DFT results

## tetragonal ZrTiO₄ (space group I-4m2)
LDA results
lattice parameter a: 3.860 Å
length of lattice vector c: 10.07 Å
crystallographic density Dx: 4.493 g/cm3
mean nearest-neighbour (NN) spacing: 1.965 Å
shortest nearest-neighbor distance: 1.950 Å
experiment: ZrTiO4 (orthorhombic, Pbcn): density = 5.15 g/cm³ (theoretical density from unit cell)

## monoclinic Ga₂AlAs₂Sb (space group Cm), Bi at the Sb position, 1 out of 6
GGA-PBE results
lattice parameter a: 13.86 Å
lattice constant b: 4.183 Å
length of lattice vector c: 5.905 Å
average of the 4 shortest interatomic distances from the doping site: 2.717 Å
change in cell volume per atom: 0.553 %

## tetragonal Ge₂SiN₄ (space group I-42d), Sb at the Ge position, 1 out of 8
r²SCAN results
lattice parameter a: 6.837 Å
length of lattice vector c: 6.622 Å
average of the 4 shortest interatomic distances from the doping site: 2.078 Å
change in cell volume per atom: 3.501 %

## TaWCN (space group Pmm2)
GGA-PBE results
lattice parameter a: 2.871 Å
lattice constant b: 2.955 Å
length of lattice vector c: 5.099 Å

## tetragonal TaNbRu₆ (space group P4/mmm), Ir at the Ru position (next to 8 Ru and 4 Ta), 1 out of 24
r²SCAN results
lattice parameter a: 3.876 Å
length of lattice vector c: 7.759 Å
average of the 12 shortest interatomic distances from the doping site: 2.747 Å
change in cell volume per atom: 0.080 %

## cubic CdO (space group Fm-3m)
r²SCAN results
lattice parameter a: 4.724 Å
crystallographic density Dx: 8.088 g/cm3
mean nearest-neighbour (NN) spacing: 2.362 Å
mean Cd–neighbor distance (6 nearest neighbors): 2.362 Å
experiment: a = 4.7 Å, density = 8.15 g/cm³ (rock-salt)

## monoclinic ScTaO₄ (space group Pc)
GGA-PBEsol results
lattice parameter a: 5.011 Å
lattice constant b: 5.073 Å
length of lattice vector c: 5.141 Å
crystallographic density Dx: 7.463 g/cm3
mean nearest-neighbour (NN) spacing: 1.998 Å
lattice parameter β (conventional cell): 99.27 degrees

## rhombohedral NaLaOSe (space group R3m), Cl at the Se position, 1 out of 13
GGA-PBE results
lattice parameter a: 4.000 Å
length of lattice vector c: 19.83 Å
average of the 6 shortest interatomic distances from the doping site: 2.951 Å
change in cell volume per atom: 1.208 %

## trigonal Zn₆S₄SeTe (space group P3m1)
GGA-PBEsol results
lattice parameter a: 3.902 Å
length of lattice vector c: 19.18 Å

## Co4Pt3Pd (space group Cmmm), Ni substituting for Pt (next to 8 Co, 2 Pd and 2 Pt), 8.33% Ni
GGA-PBEsol results
lattice parameter a: 5.284 Å
lattice constant b: 14.61 Å
length of lattice vector c: 2.636 Å
average of the 12 shortest interatomic distances from the doping site: 2.566 Å
change in cell volume per atom: -1.070 %

## rhombohedral LaNdH₆ (space group R-3m), Sr at the Nd position, 1 out of 4
LDA results
lattice parameter a: 3.807 Å
length of lattice vector c: 18.63 Å
average of the 8 shortest interatomic distances from the doping site: 2.391 Å
change in cell volume per atom: 1.192 %

## zircon-type YAsO₄ (space group I4₁/amd)
r²SCAN results
lattice parameter a: 7.071 Å
length of lattice vector c: 6.316 Å
crystallographic density Dx: 4.792 g/cm3
mean nearest-neighbour (NN) spacing: 1.796 Å
shortest nearest-neighbor distance: 1.695 Å
experiment: a = 7.039, c = 6.272 Å (chernovite, single crystal), density = 4.85 g/cm³ (chernovite (zircon type))

## monoclinic SnSSe (space group Cm), Bi at the Sn position (next to 3 S and 3 Se), with 8.33% bismuth
PBE+D3(BJ) results
lattice parameter a: 13.06 Å
lattice constant b: 7.538 Å
length of lattice vector c: 5.879 Å
average of the 6 shortest interatomic distances from the doping site: 2.800 Å
change in cell volume per atom: 0.146 %

## hexagonal YAuSn (space group P6₃mc)
GGA-PBE results
lattice parameter a: 4.705 Å
length of lattice vector c: 7.465 Å
crystallographic density Dx: 9.388 g/cm3
mean nearest-neighbour (NN) spacing: 2.883 Å
shortest nearest-neighbor distance: 2.821 Å
experiment: a = 4.636, c = 7.373 Å (diffraction)

## CdZnS2 (space group P3m1)
GGA-PBEsol results
lattice parameter a: 3.940 Å
length of lattice vector c: 6.534 Å

## PtSSe (space group P3m1), Bi substituting for Se (site 2 of 5), 6.67% Bi
PBE+D3(BJ) results
lattice parameter a: 3.684 Å
length of lattice vector c: 23.76 Å
average of the 3 shortest interatomic distances from the doping site: 2.721 Å
change in cell volume per atom: 1.062 %

## trigonal Zn₃S₂Se (space group P3m1)
r²SCAN results
lattice parameter a: 3.874 Å
length of lattice vector c: 18.99 Å

## trigonal W₂SSe₂Te (space group P3m1)
r²SCAN+D3(BJ) results
lattice parameter a: 3.319 Å
length of lattice vector c: 13.16 Å

## SiS₂, ultrathin sheet
GGA-PBE results
lattice parameter a: 5.941 Å
lattice constant b: 8.105 Å
thickness t measured between outermost atomic centres: 3.074 Å

## orthorhombic W₂MoSi₆ (space group C222)
r²SCAN results
lattice parameter a: 4.582 Å
lattice constant b: 7.942 Å
length of lattice vector c: 6.600 Å
crystallographic density Dx: 8.742 g/cm3
mean nearest-neighbour (NN) spacing: 2.559 Å
shortest nearest-neighbor distance: 2.552 Å

## monoclinic BiSb₃Se₂Te₄ (space group Cm)
PBE+D3(BJ) results
lattice parameter a: 7.322 Å
lattice constant b: 4.226 Å
length of lattice vector c: 19.60 Å

## wurtzite GaN (space group P6₃mc)
GGA-PBE results
lattice parameter a: 3.219 Å
length of lattice vector c: 5.244 Å
crystallographic density Dx: 5.909 g/cm3
mean nearest-neighbour (NN) spacing: 1.968 Å
mean Ga–neighbor distance (4 nearest neighbors): 1.970 Å
experiment: a = 3.19, c = 5.18 Å (hexagonal), density = 6.15 g/cm³ (wurtzite)

## Ga5P4As (space group Imm2)
GGA-PBE results
lattice parameter a: 3.928 Å
lattice constant b: 19.63 Å
length of lattice vector c: 5.547 Å

## orthorhombic MgCdZn₃Se₅ (space group Imm2)
r²SCAN results
lattice parameter a: 4.096 Å
lattice constant b: 4.097 Å
length of lattice vector c: 29.28 Å
crystallographic density Dx: 4.919 g/cm3
mean nearest-neighbour (NN) spacing: 2.493 Å
shortest nearest-neighbor distance: 2.464 Å

## cubic TiP₂O₇ (space group Pa-3), Ge at the P position, 1 out of 8
GGA-PBEsol results
lattice parameter a: 8.209 Å
average of the 4 shortest interatomic distances from the doping site: 1.726 Å
change in cell volume per atom: 1.706 %

## monoclinic H₂InCrO₄ (space group Pm), Hg at the In position, 1 out of 4
GGA-PBE results
lattice parameter a: 4.545 Å
lattice constant b: 3.152 Å
length of lattice vector c: 5.187 Å
average of the 6 shortest interatomic distances from the doping site: 2.349 Å
change in cell volume per atom: 1.391 %

## 1T-PtSe₂
r²SCAN+D3(BJ) results
lattice parameter a: 3.733 Å
crystallographic density Dx: 9.335 g/cm3
mean nearest-neighbour (NN) spacing: 2.514 Å
mean interlayer spacing ⟨d⟩: 5.204 Å
experiment: a = 3.728, c = 5.031 Å (diffraction), density = 9.53 g/cm³

## B2 NiAl
GGA-PBEsol results
lattice parameter a: 2.863 Å
crystallographic density Dx: 6.064 g/cm3
mean nearest-neighbour (NN) spacing: 2.479 Å
shortest nearest-neighbor distance: 2.479 Å
experiment: a = 2.887 Å (B2), density = 5.86 g/cm³

## rocksalt ErP
GGA-PBE results
lattice parameter a: 5.644 Å
experiment: a = 5.595 Å

## monoclinic In₂GeSiO₇ (space group Cm), N at the O position (site 1 of 5), 1 out of 21
r²SCAN results
lattice parameter a: 6.704 Å
lattice constant b: 8.752 Å
length of lattice vector c: 4.842 Å
average distance from the impurity site to its closest neighbour: 1.822 Å
change in cell volume per atom: 0.837 %

## monoclinic Li₂VO₂F (space group C2/m)
r²SCAN results
lattice parameter a: 9.870 Å
lattice constant b: 2.776 Å
length of lattice vector c: 8.187 Å
crystallographic density Dx: 3.873 g/cm3
mean nearest-neighbour (NN) spacing: 1.984 Å
lattice parameter β (conventional cell): 117.7 degrees

## tetragonal SnSi₂Ge₃ (space group I-4m2)
GGA-PBEsol results
lattice parameter a: 4.046 Å
length of lattice vector c: 17.20 Å